## orthorhombic NiEr₂BaO₅ (space group Immm, No. 71)
HSEsol results
largest spin moment on one atom: 2.973 μB
experiment: ordered moment 7.9 μB (for Er, 4 K, neutron powder diffraction)

## orthorhombic Na₃PS₄ (space group Pmn2₁, No. 31)
MS0 results
remark: doubtful
hole mass (harmonic mean over directions): 2.764 m_e